Task: estimate the r2SCAN result for ZnHfMoO6 in P2/c.
Answer: volume per atom 11 Å^3/atom

Task: estimate the optB86b-vdW result for Sb2As2Se3 in R-3m, #166.
Answer: volume per atom 25 Å^3/atom

Task: estimate the HSE06 result for Ag3NSeO3 in R3c, #161.
Answer: volume per atom 16 Å^3/atom

Q: What does r2SCAN+rVV10 give for Pd3NdH4 in P4mm, #99?
A: The volume per atom is 11 Å^3/atom.

Q: What does r2SCAN give for RuMnBaH6 in P63mc, #186?
A: The volume per atom is 13 Å^3/atom.

Task: estimate the r2SCAN+U+rVV10 result for Bi2VO4 in P-1.
Answer: volume per atom 16 Å^3/atom

Task: estimate the r2SCAN result for InCuCo2MnSi in P3m1, #156.
Answer: volume per atom 13 Å^3/atom

Task: estimate the r2SCAN+rVV10 result for Tl2Sb4S in R-3m, #166.
Answer: volume per atom 33 Å^3/atom

Q: What does r2SCAN give for TaPdBO6 in P2/m, #10?
A: The volume per atom is 10 Å^3/atom.

Q: What does r2SCAN give for KZn2O2F in Cmc21?
A: The volume per atom is 15 Å^3/atom.

Task: estimate the r2SCAN result for Al2RuSi in C2/m, #12.
Answer: volume per atom 15 Å^3/atom

Task: estimate the r2SCAN result for lithia in P63/mmc, #194.
Answer: volume per atom 8 Å^3/atom
As measured, Li2O (Fm-3m) has a volume of 8.18 Å³/atom (diffraction).

Task: estimate the r2SCAN result for MgVN2 in R-3m (no spin).
Answer: volume per atom 9 Å^3/atom

Q: What does r2SCAN give for ReCoCu2AuGe in Cm?
A: The volume per atom is 14 Å^3/atom.

Task: estimate the r2SCAN+rVV10 result for Zn2S3 in P21, #4.
Answer: volume per atom 21 Å^3/atom

Task: estimate the r2SCAN result for BeCaSi in P4/nmm, #129.
Answer: volume per atom 18 Å^3/atom

Q: What does r2SCAN+U give for Fe6AlTi4O20As in C2, #5?
A: The volume per atom is 12 Å^3/atom.

Q: What does r2SCAN give for Sr5C2Te in Cm, #8?
A: The volume per atom is 38 Å^3/atom.

Q: What does r2SCAN give for Ti3Mg2 in I4/mmm, #139?
A: The volume per atom is 19 Å^3/atom.

Q: What does r2SCAN give for Ti3NiN4 in P21/m, #11?
A: The volume per atom is 10 Å^3/atom.

Q: What does r2SCAN give for Na4Sr4Ti3GeRu4O24 in P-43m, #215?
A: The volume per atom is 11 Å^3/atom.

Q: What does r2SCAN give for Mo3N4 in P-31m, #162?
A: The volume per atom is 11 Å^3/atom.

Q: What does r2SCAN+rVV10 give for BaCr2Te4 in Pnma?
A: The volume per atom is 29 Å^3/atom.

Task: estimate the HSE06 result for La2CuTiO6 in Pca21.
Answer: volume per atom 13 Å^3/atom